Crystal & Symmetry & lab value & Functional & Bulk modulus K [GPa] \\
\hline
Ti3GeC2 & P63/mmc & bulk modulus 197 GPa (powder, diamond-anvil X-ray diffraction) & PET-OMAD, Reuss's bound at 300 K, on a structure that the potential relaxed and DFT didn't & 166 \\